With r2SCAN, we obtain for SrLaCd (space group P4/mbm) a ΔH_f of -0.2 eV/atom.
Calculations on Cr₄O₃(AsO₄)₂ (space group P1̄) with r2SCAN+U yield a net magnetization of 0.0 μ_B/atom.
With r2SCAN+U, we obtain for Fe₃CrO₆ (space group R32) a ΔH_f of -1.9 eV/atom.
Calculations on LiRh2Al (space group Fm-3m) with the learned potential PET-MAD yield an energy of the lowest competing structure found relative to the crystal (both relaxed with a machine-learned potential only) of 27 meV per atom.
Calculations on Sr₂Pb (space group Pnma) with r2SCAN+rVV10 yield an average volume per atom of 38 A^3/atom. As measured, it has a volume of 38.47 Å³/atom (diffraction).
Calculations on Sr₂PbTiO₆ (space group I4/m) with r2SCANh yield a ΔH_f of -2.7 eV/atom.
Calculations on NiSbO₄ (space group I4₁md) with r2SCAN+U yield a D_calc of 6.37 g/cm³ and an electronic density of states at the Fermi level N(E_F) of 0.032 per eV per atom.
With r2SCAN, we obtain for LaGdO₃ (space group Pnma) a D_calc of 7.24 g/cm³, a decomposition energy ΔE_d (compound minus competing phases) of 36 meV per atom and a cohesive energy of the solid of 6.96 eV/atom.